DFT results

NiRe<sub>2</sub>O<sub>8</sub> (P-3m1), two-dimensional crystal, 1 layer by rVV10 (remark: doubtful) -> electron effective mass 4.32 mₑ
LaNbO<sub>4</sub> (Cmc2<sub>1</sub>), (110)-oriented surface, 7.6 Å film by HSEsol -> calculated minimum direct band gap 4.958 eV; vs experimental value: LaNbO4 (C2/c): optical gap = 4.35 eV (from a fit that allows for excitons, at an unstated temperature, by diffuse reflectance, on a powder)
BiRu<sub>3</sub>O<sub>6</sub> (R3) by OFR2 -> mean density of states in a window of roughly ±0.4 eV centred on E<sub>F</sub> 0.654 states/eV per atom
YRu2 (P63/mmc), (10-10) surface, 13.5 Å film by DFT (PBEsol) -> surface energy σ 2.09 J/m^2
3R beta-CuCNS (R3m), bromine on the sulfur site, 1 in 8 by DFT-LDA (remark: doubtful: it includes the strain energy of another functional's geometry) -> energy of substitution 3.34 eV
cubic perovskite BaSnO<sub>3</sub> by DFT (PBEsol) -> lattice parameter a 4.122 Å; vs experimental value: a = 4.1 Å (perovskite)
Mg<sub>2</sub>ZnO<sub>3</sub> (P-3m1), neutral hydrogen interstitial defect, 24-atom cell by r2SCAN meta-GGA -> calculated maximum bandgap in the neighbourhood of the Fermi energy 2.662 eV, calculated energy gap between occupied and unoccupied states 0.000 eV
TaPt2S3Se3 (P3m1), neutral Ta vacancy, 36-atom cell by rVV10 -> mean density of states in a window of roughly ±0.4 eV centred on E<sub>F</sub> 0.281 states/eV per atom
Co<sub>2</sub>Al<sub>5</sub> (P6<sub>3</sub>/mmc), iridium on the cobalt site (12-fold site), 1 in 8 by AM05 (remark: doubtful: it includes the strain energy of another functional's geometry) -> energy of substitution -0.86 eV
Hf2TiS6, neutral S vacancy in a sheet, 36-atom cell by r2SCAN meta-GGA -> calculated maximum bandgap in the neighbourhood of the Fermi energy 1.233 eV, calculated energy gap between occupied and unoccupied states 0.104 eV
BaMg (Pmma) by PET-OMat-S (machine-learned potential) -> bulk elastic modulus 13 GPa
Ba<sub>4</sub>N<sub>2</sub>ClI (C2/m) by r2SCAN meta-GGA (remark: doubtful) -> hole effective mass (harmonic mean over directions) 1.697 mₑ